Simulation summary

C2 Mo1 V1 (R3m) was studied in PBEsol, where its ΔH_f equals 0.3 eV per atom.

vacancy-ordered double perovskite Rb2PdBr6 (Fm-3m) was studied in r2SCAN, where its calculated bandgap equals 0.7 eV.

Within PBEsol, TaCo2Al (P4/mmm) is found to have a bulk modulus B of 217 GPa.

Within PET-OMAD-S (machine-learned potential), Lu (P63/mmc) is found to have a modulus of rigidity (Hill average) of 27.16 GPa, an E_VRH of 68.44 GPa, an elastic constant C11 of 88.36 GPa, an elastic constant C12 of 31.78 GPa, an elastic constant C13 of 22.33 GPa and an elastic constant C33 of 98.36 GPa. Experimentally, it has a shear modulus of 27.1 GPa (hcp, 300 K), a Young's modulus of 68.6 GPa (CRC handbook value), a C11 of 86.23 GPa (single crystal, ultrasonic), a C12 of 32 GPa (single crystal), a C13 of 28 GPa (single crystal, ultrasonic) and a C33 of 82.47 GPa (hcp, single crystal, 147.4 K).

Within GW (G0W0@LDA), K2S (Fm-3m) is found to have a calculated E_g (direct) of 4.318 eV.

Within LDA (VWN), Pt2GeSi (P4/mmm) is found to have a density of states N(E) averaged over approximately E_F ± 0.2 eV of 0.480 states/eV per atom and an average band velocity magnitude at E_F of 6.787 10⁵ m/s.

cubic CdTe (F-43m) ((111) in-plane biaxial strain of +0.75%) was studied in PET-OMat-S+D3(BJ) (machine-learned potential), where its lattice thermal conductivity (κ_xx + κ_yy + κ_zz)/3 at room temperature equals 5.503 W/mK, its lattice thermal conductivity perpendicular to the c axis at room temperature equals 5.566 W/mK, its κ_L along the c axis at room temperature equals 5.378 W/mK and its average lattice thermal conductivity of the isotopically pure crystal at room temperature equals 5.628 W/mK. In the lab, unstrained CdTe (F-43m) shows a thermal conductivity of 0.06 W/(cm K), or 6 W/(m K) (300 K) and a thermal conductivity of 6.28 W/(m K). In the lab, unstrained CdTe (cubic, F-43m) shows a thermal conductivity of 6.3 W/(m K) (300 K).

Within SevenNet-0 (machine-learned potential), Nb3MoN4 (P-6m2) is found to have a ΔH_f of -0.8 eV per atom.

Within PBEsol, 3C-SiC ((001) in-plane biaxial strain of -1.2%) is found to have a modulus of rigidity (Hill average) of 189.8 GPa, an E_VRH of 448.9 GPa, an E(ε) − E(0) of 4.268 meV/atom, a direction-averaged in-plane stress σ_ip (positive for tension) of -5.390 GPa and a Poisson's ratio ν_H in the Hill approximation of 0.183. Experimentally, unstrained SiC (3C (β), F-43m) has a Poisson's ratio of 0.14. Experimentally, unstrained SiC (zinc blende (3C, beta), F-43m) has a shear modulus of 192 GPa (quoted earlier experiment). Experimentally, unstrained SiC (β, cubic, F-43m) has a Young's modulus of 430 GPa.

Within PET-OMat-S (machine-learned potential), Ge1 Na2 Zn1 (F-43m) is found to have a lowest zone-center optical phonon frequency (negative if imaginary) of 102.3 cm^-1.

Within PBEsol, cubic CsCdBr3 (remark: without LO-TO splitting) is found to have a maximum zone-center phonon frequency (no LO-TO splitting) of 155 cm^-1.

Within r2SCAN, Al1 In2 P2 Sb1 (I-4m2) is found to have a ΔH_f of -0.4 eV per atom.

Within PBEsol, SiSn (P63mc) (+0.75% biaxial strain in the (0001) plane) is found to have a calculated bandgap of 0.0 eV.

P2 Sr1 Zn2 (P-3m1) was studied in PBEsol, where its mean atomic volume equals 20 Å^3/atom.

Al2 Ru3 Ta1 (P4/mmm) was studied in PBEsol, where its elastic constant C33 equals 406.4 GPa, its elastic constant C44 equals 108.0 GPa, its directionally averaged bare plasma frequency equals 4.902 eV, its ab-plane unscreened plasma frequency equals 4.987 eV, its Drude plasma energy ħω_p along the c axis equals 4.728 eV and its directionally averaged resistivity–mean free path product equals 13.63 10⁻¹⁶ Ω m².

C1 Hf2 N2 Ti1 (P-3m1) was studied in r2SCAN, where its ΔH_f equals -1.7 eV per atom.